We ran r2SCAN+U on MnF3 in P21/c and found that its atomic volume is 13.0 Å^3/atom. As measured, MnF3 (C2/c) has a volume of 12.55 Å³/atom (diffraction).
We ran r2SCAN on Al1 Mo3 Zr2 in #194 and found that its atomic volume is 17.9 Å^3/atom.
We ran r2SCAN on Fe1 Mn1 N4 Sr4 in #8 and found that its heat of formation is -0.77 eV atom⁻¹.
We ran r2SCAN+U on B1 Ir1 O3 in #167 and found that its atomic volume is 9.2 Å^3/atom.